When AsIn4Sb3 (P-43m, No. 215) is calculated with HSE06, the calculated energy gap is 0.23 eV.
When the (10-12) surface of CeCuGe (P63/mmc) is calculated with r2SCAN, the γ_surf is 1.12 J/m^2.
We ran r2SCAN on the (213) facet of chalcopyrite As2SnZn (I-42d, No. 122) (remark: may be polar) and found that its γ_surf is 0.81 J/m^2.
We ran r2SCAN+U on the (010) facet of LiMo2O4 (Imma, No. 74) and found that its anion-site hydrogen adsorption energy ΔE_ads is -0.34 eV.
When BaTe3Zr (Pnma, No. 62) is calculated with a fit to the RPA's screening (on r2SCAN's bands), the reciprocal screening length is 1.17 Å⁻¹.
We ran HSE06 on Mo4O15Pr2 (P-1, No. 2) and found that its average volume per atom is 15.9 Å³/atom.
We ran r2SCAN on the (20-25) surface of Y2Rh3Ge (R-3m) and found that its workfunction is 3.58 eV.
When the (10-1) facet of LaLi3Pd2 (C2/m, No. 12) is calculated with r2SCAN, the workfunction is 2.90 eV.
We ran r2SCAN+U on a neutral vacancy on the O sublattice in pyroxmangite (MnO3Si) (μ_O at the O-rich limit) and found that its energy of formation is 5.45 eV.
We ran r2SCAN on NaNdO2 (I4_1/amd, No. 141) and found that its formation energy from the elements is -2.89 eV/atom.
When Ba6O8V (Fm-3m, No. 225) is calculated with r2SCAN, the calculated energy gap is 0.58 eV.
We ran the study of doping limits (r2SCAN, against HSE06's band edges) on kesterite Cu2Se4SnZn (I-4, No. 82) and found that its E_F − E_V at the p-type doping limit is 0.12 eV and its CBM energy minus n-type Fermi-level pinning energy is 0.17 eV.
When the (100) facet of Bi3LaS6 (P2_1/m, No. 11) is calculated with r2SCAN+rVV10, the γ_surf is 0.45 J/m^2.
We ran r2SCAN on the (001) facet of Bi4PbS7 (C2/m, No. 12) and found that its γ_surf is 0.17 J/m^2.
We ran HSE06+D3 on cubic HgTe and found that its average volume per atom is 33.5 Å³/atom. When HgTe (F-43m) is measured, the volume is 33.50 Å³/atom (diffraction).
We ran r2SCAN on SbV2 (P4/nmm, No. 129) and found that its formation energy from the elements is -0.08 eV/atom.
We ran r2SCAN+rVV10 on the (20-1) surface of Hf2CoIn (C2/m) (no spin) and found that its γ_surf is 1.84 J/m^2.
We ran r2SCAN on AlAu4Cu5 (P-1, No. 2) and found that its E_surf for the lowest-energy termination of the most easily formed face is 1.00 J/m^2 and its work function of the most stable termination of the lowest-energy surface is 5.09 eV.
We ran HSE06 on Ge2O7Sc2 (P-1, No. 2) and found that its calculated min. direct gap is 5.89 eV.
When a neutral vacancy on the Se sublattice in CsDySe2 (R-3m, No. 166) is calculated with r2SCAN (remark: 4f moments left out), the vacancy-induced Δμ_tot is 0.96 μB.
We ran r2SCAN+rVV10 on Sc4SeTe3 (Cmmm, No. 65) and found that its B_0 is 74 GPa.
When pseudowollastonite-type GeO3Sr is calculated with r2SCAN, the average volume per atom is 16.0 Å³/atom. As measured, it has a volume of 15.91 Å³/atom (293 K, diffraction).
When the (211) surface of ScMo2O6 (P42/mnm) is calculated with r2SCAN, the workfunction is 4.61 eV.
When Al2Cu3Sc (P6_3/mmc, No. 194) is calculated with r2SCAN, the magnetic moment per atom is 0.00 Bohr magnetons per atom.